crystal & symmetry & system & experiment & theory & V/N [A^3/atom] \\
\hline
CuHg2InTe4 & Cm & +1.2% biaxial strain in the (010) plane & - & MACE-MPA-0 (machine-learned potential) & 34.5 \\
indium selenoiodide (InSeI) & No. 12 & - & InSeI (I41/a): volume = 36.45 Å³/atom (diffraction) & r2SCAN+D3(BJ) & 34.7 \\